AlAgS<sub>2</sub> (Pna2<sub>1</sub>) | r²SCAN+SOC | volume 21.3 Å³/atom; vs experiment: AlAgS2 (P3m1): volume 18.14 Å³/atom (diffraction)